Calculated properties

RbK5S3 in Imm2
functional: r2SCAN+rVV10
density ρ: 2.05 g/cm^3
formation energy ΔE_cp relative to the most competing phases: 11 meV atom⁻¹
atomisation energy per atom: 2.89 eV per atom

tetragonal Na₄OBr₂ in #139
functional: DFT (PBE)
cell volume per atom: 22.4 Å^3/atom
experimental value: volume = 21.77 Å³/atom (diffraction)